Simulation summary

| Formula | Space group | Functional | Compression modulus [GPa] | measured |
|---|---|---|---|---|
| Al7BN8 | P3m1 | r2SCAN meta-GGA | 222 | - |
| VSi2 (vanadium disilicide) | F222 | r2SCAN meta-GGA | 189 | VSi2 (P6222): bulk modulus = 167.2 GPa (single crystal, Hill average of measured single-crystal elastic constants) |
| Ba6IrAu | R3 | r2SCAN meta-GGA | 11 | - |
| ThIr3B | Pm-3m | r2SCAN meta-GGA | 237 | - |
| YMnAsO6 | P312 | r2SCAN meta-GGA | 181 | - |
| M-fergusonite samarium orthotantalate | - | r2SCAN meta-GGA | 157 | - |
| HfSnS3 | P21/c | r²SCAN+rVV10 | 45 | - |
| Li4YMgP3 | R3m | r²SCAN+rVV10 | 62 | - |
| Ta2WMoN2 | P4mm | r2SCAN meta-GGA | 332 | - |
| RbCrVO3F3 | P21/m | r²SCAN+U | 51 | - |
| Y8Pt8O27 | C2 | r2SCAN meta-GGA | 202 | - |
| wurtzite manganous oxide | - | r2SCAN meta-GGA | 118 | MnO (Fm-3m): bulk modulus = 149 GPa (300 K, adiabatic, isotropic average) |